Simulation summary

Q: What does r2SCAN give for ZnCo2O4 (zinc cobaltite) (space group Fd-3m)?
A: The cell volume per atom is 9 Å^3/atom.

Q: What does r2SCAN give for Mg2IrGa (space group Fm-3m)?
A: The calculated band gap is 0.0 eV.

Q: What does HSEsol give for thallium calcium iodide (TlCaI3) (space group Cmcm)?
A: The calculated band gap is 4.0 eV.

Q: What does HSE06 give for PbMgGe2O6 (space group P-3)?
A: The calculated band gap is 4.3 eV.

Task: estimate the r2SCAN result for Lu4C3 (space group Pm-3m).
Answer: cell volume per atom 17 Å^3/atom

Q: What does r2SCAN give for actinium cadmium indium oxide (AcCdInO4) (space group C2/c)?
A: The net spin moment is 0.0 μ_B/atom.

Task: estimate the r2SCAN result for silver antimonide (Ag3Sb) (space group Pm-3m).
Answer: E_form 0.1 eV atom⁻¹
Experimentally, Ag3Sb (Pmm2) has a formation enthalpy of -0.5199 kJ/mol (powder, EMF).

Task: estimate the r2SCAN result for lithium manganese silver nitride (LiMn2AgN) (space group P4/mmm).
Answer: crystallographic density Dx 6.08 g cm⁻³, E_coh per atom 3.52 eV atom⁻¹ and N(EF) 0.291 per eV per atom

Task: estimate the r2SCAN+rVV10 result for rubidium iridium bromide (Rb3IrBr6) (space group P21/c).
Answer: cell volume per atom 34 Å^3/atom

Q: What does HSE06 give for Te3O8 (space group C2)?
A: The calculated band gap is 3.0 eV.

Q: What does r2SCAN give for potassium titanium bismuth oxide (K2Ti2Bi2O) (space group I4/mmm)?
A: The crystallographic density Dx is 5.74 g cm⁻³, the formation energy with respect to competing phases is 48 meV/atom, the E_coh per atom is 3.72 eV atom⁻¹ and the N(EF) is 0.29 per eV per atom.

Q: What does HSE06 give for La2OSeF2 (space group R-3m)?
A: The net spin moment is 0.0 μ_B/atom.